Computed values

| Crystal | Space group | measured | Functional | Result |
|---|---|---|---|---|
| Y4BiO4Cl | C2/m | - | HSE06 hybrid DFT | calculated minimum direct band gap 0.28 eV |
| LiBO2 | I-42d | LiBO2 (P21/c): optical gap 7.56 eV (vacuum-UV transmission cutoff), density 2.18 g/cm³ | HSE06 hybrid DFT | calculated minimum direct band gap 9.30 eV; D$_{calc}$ 2.91 g cm⁻³; signed distance to the hull of all other phases (positive above) -19 meV per atom |
| Mg$_{2}$HfO$_{4}$ | Imma, #74 | - | r2SCAN meta-GGA | calculated minimum direct band gap 4.87 eV |
| ordered Ac$_{2}$Te$_{2.5}$S$_{0.5}$ | P2$_{1}$/m, #11 | - | r2SCAN+rVV10 | calculated minimum direct band gap 0.77 eV |
| Ba2TiVO6 | I4mm | - | r2SCAN meta-GGA | calculated minimum direct band gap 0.54 eV |
| ZnCoSe$_{2}$ | R3m, #160 | - | HSE06 hybrid DFT | calculated minimum direct band gap 2.45 eV |
| V$_{3}$O$_{5}$ | P$\bar{1}$, #2 | V3O5 (P2/c): optical gap 0.62 eV (298 K) | r2SCAN+U | calculated minimum direct band gap 0.59 eV |
| PbBiO2Br | P4/mmm | PbBiO2Br (I4/mmm): band gap 2.47 eV | r2SCAN+rVV10 | calculated minimum direct band gap 1.47 eV |